Calculated properties

crystal; symmetry; theory; shear modulus [GPa]; Young's modulus [GPa]; lab value
hexagonal B4Co11Sc3; P6/mmm, No. 191; r2SCAN; 92; 239; -
CuFeS2; Pna21; r2SCAN; 27; 72; CuFeS2 (tetragonal chalcopyrite, I-42d): shear modulus 26.94 GPa (ceramic, 300 K, derived from ultrasonic sound velocities), Young's modulus 69.9 GPa (ceramic, 300 K, derived from ultrasonic sound velocities)
tetragonal Ga2TaZn; P4/mmm, No. 123; PBEsol; 51; 136; -
monoclinic Y2O3; C2/m; r2SCAN; 69; 181; "Y2O3 (bixbyite, Ia-3): Young's modulus 175 GPa; Y2O3 (cubic, Ia-3): shear modulus 66.3 GPa"
hexagonal KMo10S26Ti3; P63/m, No. 176; r2SCAN; 16; 40; -
orthorhombic Be3O5Zn2; Cmc21, No. 36; r²SCAN+rVV10; 96; 247; -
Ti2CoNi2Ga; P-3m1; r2SCAN; 75; 195; -
tetragonal BFeGaSe4; I-4, No. 82; r2SCAN; 25; 65; -